r2SCAN meta-GGA run on TiBeSi in Pnma, (100) facet finished: γ_surf = 2.4 J/m²
r2SCAN+U run on Li2MoO4 in Fd-3m finished: heat of formation = -2.2 eV per atom [expt.: Li2MoO4 (R-3): formation enthalpy -1520 kJ/mol (298.15 K, National Bureau of Standards evaluation of thermochemical measurements)]
r2SCAN+rVV10 run on Pb₇SnTe₈ in P1̄ finished: density = 7.94 g/cm^3, formation energy with respect to competing phases = 2 meV per atom, crystal binding energy relative to isolated atoms = 3.29 eV per atom
r2SCAN meta-GGA run on Ca₂OSe in Pmmm finished: heat of formation = -2.7 eV per atom
HSE06 hybrid DFT run on Cd15Ga16SnO16N16 in P1 finished: calculated band gap = 1.2 eV
r2SCAN meta-GGA run on MgBeSi2C3 in P63/mmc finished: calculated band gap = 1.9 eV
r2SCAN meta-GGA run on Hf₃In₂C₂ in R3̄m finished: volume = 17 Å³ per atom
r2SCAN+rVV10 run on CsTaS₃ in Cmc2₁ finished: density = 4.94 g/cm^3, formation energy with respect to competing phases = -41 meV per atom, crystal binding energy relative to isolated atoms = 5.04 eV per atom
r2SCAN meta-GGA run on Na₆Mg₂Al₂HfSnO₁₂ in C2, (132) facet finished: γ_surf = 0.9 J/m²
r2SCAN+U run on Cu₅NiMn₆O₁₆ in C222₁ finished: calculated band gap = 0.0 eV
r2SCANh run on Rb₃La₂AuS₄ in R3̄m finished: magnetic moment = 0.0 μB per atom
r2SCAN+rVV10 run on Ba₄Fe₆O₁₂(SeO₄) in I4̄3m finished: heat of formation = -2.1 eV per atom
r2SCAN meta-GGA run on NaLi₂In₃Rh₄F₂₄ in R3̄ finished: magnetic moment = 0.0 μB per atom
r2SCAN meta-GGA run on Ta₂Al₂GeSi in Amm2 finished: density = 9.10 g/cm^3, formation energy with respect to competing phases = 147 meV per atom, crystal binding energy relative to isolated atoms = 5.54 eV per atom, density of states at the Fermi level = 0.22 per eV per atom
r2SCAN+rVV10 run on LaCdAsSe in P3m1 finished: magnetic moment = 0.0 μB per atom
a search for hops corrected in HSE06 (with a learned potential, which alone relaxed some or all structures) run on Li₄Fe₃CrO₈ in C222 finished: Li vacancy migration barrier along the lowest-energy path (HSE06) = 0.87 eV